rhombohedral Cd₆Cu (R3̄) (same cell size and shape as Ag₆Cu) was studied in PET-MAD-S 1.6 (machine-learned potential), where its elastic constant C44 equals 17.20 GPa, its Poisson's ratio (Voigt–Reuss–Hill average) equals 0.434, its polycrystalline longitudinal sound velocity equals 3.936 km s⁻¹, its v_t (polycrystal) equals 1.339 km s⁻¹ and its Debye temperature from elastic constants equals 177.7 K.
hexagonal Hf₂N₂Se (P6₃/mmc) was studied in PET-OMat-S (machine-learned potential), where its elastic constant C44 equals 80.47 GPa, its Poisson's ratio (Voigt–Reuss–Hill average) equals 0.299, its polycrystalline longitudinal sound velocity equals 5.076 km s⁻¹, its v_t (polycrystal) equals 2.718 km s⁻¹ and its Debye temperature from elastic constants equals 366.1 K.
Within MACE-MPA-0 (machine-learned potential), Fe4CoSn4 (I4/m) is found to have an elastic constant C44 of 18.94 GPa, a Poisson's ratio (Voigt–Reuss–Hill average) of 0.367, a polycrystalline longitudinal sound velocity of 3.186 km s⁻¹, a v_t (polycrystal) of 1.458 km s⁻¹ and a Debye temperature from elastic constants of 186.4 K.
tetragonal Pb₂CdSeTe₂ (I4/mmm) was studied in PET-OMat-S (machine-learned potential), where its elastic constant C44 equals 13.24 GPa, its Poisson's ratio (Voigt–Reuss–Hill average) equals 0.263, its polycrystalline longitudinal sound velocity equals 2.852 km s⁻¹, its v_t (polycrystal) equals 1.617 km s⁻¹ and its Debye temperature from elastic constants equals 167.9 K.
Within PET-OMat-S (machine-learned potential), tetragonal La₂Cu₃Sn₆ (I4mm) is found to have an elastic constant C44 of 11.12 GPa, a Poisson's ratio (Voigt–Reuss–Hill average) of 0.348, a polycrystalline longitudinal sound velocity of 3.587 km s⁻¹, a v_t (polycrystal) of 1.731 km s⁻¹ and a Debye temperature from elastic constants of 200.3 K.
YTiPt2 (P4/mmm) was studied in PET-OMAD-S (machine-learned potential), where its elastic constant C44 equals 33.92 GPa, its Poisson's ratio (Voigt–Reuss–Hill average) equals 0.376, its polycrystalline longitudinal sound velocity equals 4.013 km s⁻¹, its v_t (polycrystal) equals 1.789 km s⁻¹ and its Debye temperature from elastic constants equals 229.4 K.
hexagonal Mo₂Ir₃Co₃ (P6̄m2) was studied in PET-OMat-S (machine-learned potential), where its elastic constant C44 equals 126.0 GPa, its Poisson's ratio (Voigt–Reuss–Hill average) equals 0.274, its polycrystalline longitudinal sound velocity equals 5.615 km s⁻¹, its v_t (polycrystal) equals 3.135 km s⁻¹ and its Debye temperature from elastic constants equals 438.5 K.
Within rigid-ion Morse (force field), low cristobalite (SiO₂) is found to have an elastic constant C44 of 69.61 GPa, a Poisson's ratio (Voigt–Reuss–Hill average) of -0.148, a polycrystalline longitudinal sound velocity of 5.247 km s⁻¹, a v_t (polycrystal) of 3.943 km s⁻¹ and a Debye temperature from elastic constants of 532.1 K. As measured, SiO2 (P41212) has a C44 of 67.2 GPa (Brillouin scattering), a Poisson's ratio of -0.169 (alpha cristobalite) and a Debye temperature of 475 K (α-cristobalite, calorimetric, low-temperature limit, approximate). As measured, SiO2 (P3121) has a transverse speed of sound of 4.09 km/s (295 K, Voigt-Reuss-Hill average of measured elastic constants). As measured, SiO2 (quartz, P3121) has a longitudinal speed of sound of 6.05 km/s (isotropic average).
MgCuSn2Sb4 (I-4) was studied in PET-OMAD-S (machine-learned potential), where its elastic constant C44 equals 13.17 GPa, its Poisson's ratio (Voigt–Reuss–Hill average) equals 0.389, its polycrystalline longitudinal sound velocity equals 3.281 km s⁻¹, its v_t (polycrystal) equals 1.401 km s⁻¹ and its Debye temperature from elastic constants equals 149.3 K.
Within r²SCAN, wurtzite HgSe (P63mc) is found to have an elastic constant C44 of 11.21 GPa, a Poisson's ratio (Voigt–Reuss–Hill average) of 0.377, a polycrystalline longitudinal sound velocity of 2.935 km s⁻¹, a v_t (polycrystal) of 1.304 km s⁻¹ and a Debye temperature from elastic constants of 141.5 K. In experiments on HgSe (F-43m), the Poisson's ratio is 0.361 (isotropic average of measured elastic constants) and the Debye temperature is 151 K.
tetragonal SrPdAl₃ (I4mm) was studied in PET-OMat-S (machine-learned potential), where its elastic constant C44 equals 36.92 GPa, its Poisson's ratio (Voigt–Reuss–Hill average) equals 0.301, its polycrystalline longitudinal sound velocity equals 5.008 km s⁻¹, its v_t (polycrystal) equals 2.670 km s⁻¹ and its Debye temperature from elastic constants equals 320.9 K.
Within SevenNet-l3i5 (machine-learned potential), tetragonal MgTaNi₂ (P4/mmm) is found to have an elastic constant C44 of 35.36 GPa, a Poisson's ratio (Voigt–Reuss–Hill average) of 0.347, a polycrystalline longitudinal sound velocity of 4.058 km s⁻¹, a v_t (polycrystal) of 1.962 km s⁻¹ and a Debye temperature from elastic constants of 266.7 K.
trigonal Ge₂Sn₄Se₅Te (P3m1) was studied in PET-OMAD-S (machine-learned potential), where its elastic constant C44 equals 22.46 GPa, its Poisson's ratio (Voigt–Reuss–Hill average) equals 0.320, its polycrystalline longitudinal sound velocity equals 3.215 km s⁻¹, its v_t (polycrystal) equals 1.655 km s⁻¹ and its Debye temperature from elastic constants equals 187.5 K.
trigonal MgMn₇S₄Se₄ (P3m1) was studied in PET-OMat-S (machine-learned potential) (remark: not the ground state), where its elastic constant C44 equals 14.98 GPa, its Poisson's ratio (Voigt–Reuss–Hill average) equals 0.351, its polycrystalline longitudinal sound velocity equals 4.500 km s⁻¹, its v_t (polycrystal) equals 2.155 km s⁻¹ and its Debye temperature from elastic constants equals 249.0 K.
tetragonal Cu₈Si (I4/mmm) was studied in PET-OMAD-S (machine-learned potential), where its elastic constant C44 equals 77.93 GPa, its Poisson's ratio (Voigt–Reuss–Hill average) equals 0.349, its polycrystalline longitudinal sound velocity equals 4.953 km s⁻¹, its v_t (polycrystal) equals 2.382 km s⁻¹ and its Debye temperature from elastic constants equals 354.0 K.
Within r²SCAN, tetragonal Fe₃GaAl₂ (P4/mmm) (remark: doubtful: it relaxed to a cell whose proportions differ from the given one's by over 8%) is found to have an elastic constant C44 of 57.22 GPa, a largest single-site spin moment (m_max) of 2.264 μB and an orbital magnetic moment μ_L of the most magnetic species of 0.034 μB.
Within SOGGA, cubic IrRh₃ (Pm3̄m) is found to have an elastic constant C44 of 242.7 GPa, a Poisson's ratio (Voigt–Reuss–Hill average) of 0.249, a polycrystalline longitudinal sound velocity of 6.245 km s⁻¹, a v_t (polycrystal) of 3.609 km s⁻¹ and a Debye temperature from elastic constants of 501.1 K.
tetragonal CuCd₂GaTe₄ (I4̄2m) was studied in PET-MAD-S 1.6 (machine-learned potential), where its elastic constant C44 equals 24.29 GPa, its Poisson's ratio (Voigt–Reuss–Hill average) equals 0.322, its polycrystalline longitudinal sound velocity equals 3.418 km s⁻¹, its v_t (polycrystal) equals 1.752 km s⁻¹ and its Debye temperature from elastic constants equals 185.8 K.
tetragonal MgPbSe₂ (I4̄2d) was studied in DFT-LDA, where its elastic constant C44 equals 1.80 GPa.
Within PET-MAD-S 1.6 (machine-learned potential), Y2ScInAs4 (I-4m2) is found to have an elastic constant C44 of 27.87 GPa, a Poisson's ratio (Voigt–Reuss–Hill average) of 0.279, a polycrystalline longitudinal sound velocity of 4.710 km s⁻¹, a v_t (polycrystal) of 2.609 km s⁻¹ and a Debye temperature from elastic constants of 301.9 K.
Within PET-MAD-S 1.6 (machine-learned potential), rhombohedral In₇P₂AsSb₄ (R3m) is found to have an elastic constant C44 of 19.40 GPa, a Poisson's ratio (Voigt–Reuss–Hill average) of 0.305, an empirically predicted hardness H_V of 3.337 GPa, a polycrystalline longitudinal sound velocity of 3.810 km s⁻¹, a v_t (polycrystal) of 2.018 km s⁻¹ and a Debye temperature from elastic constants of 213.3 K.
Within SevenNet-0 (machine-learned potential), BaCaPBr (R-3m) is found to have an elastic constant C44 of 17.43 GPa, a Poisson's ratio (Voigt–Reuss–Hill average) of 0.312, a polycrystalline longitudinal sound velocity of 3.393 km s⁻¹, a v_t (polycrystal) of 1.774 km s⁻¹ and a Debye temperature from elastic constants of 181.9 K.
Within PET-OMAD-S (machine-learned potential), LuZnSn2 (P4/nmm) is found to have an elastic constant C44 of 36.58 GPa, a Poisson's ratio (Voigt–Reuss–Hill average) of 0.316, a polycrystalline longitudinal sound velocity of 3.548 km s⁻¹, a v_t (polycrystal) of 1.842 km s⁻¹ and a Debye temperature from elastic constants of 219.9 K.
hexagonal SrFe₂O₆ (P6₃/mcm) (same cell size and shape as SrRu₂O₆) was studied in r²SCAN, where its elastic constant C44 equals 28.99 GPa, its largest single-site spin moment (m_max) equals 2.699 μB, its Poisson's ratio (Voigt–Reuss–Hill average) equals 0.243, its polycrystalline longitudinal sound velocity equals 5.441 km s⁻¹, its v_t (polycrystal) equals 3.168 km s⁻¹ and its Debye temperature from elastic constants equals 437.0 K.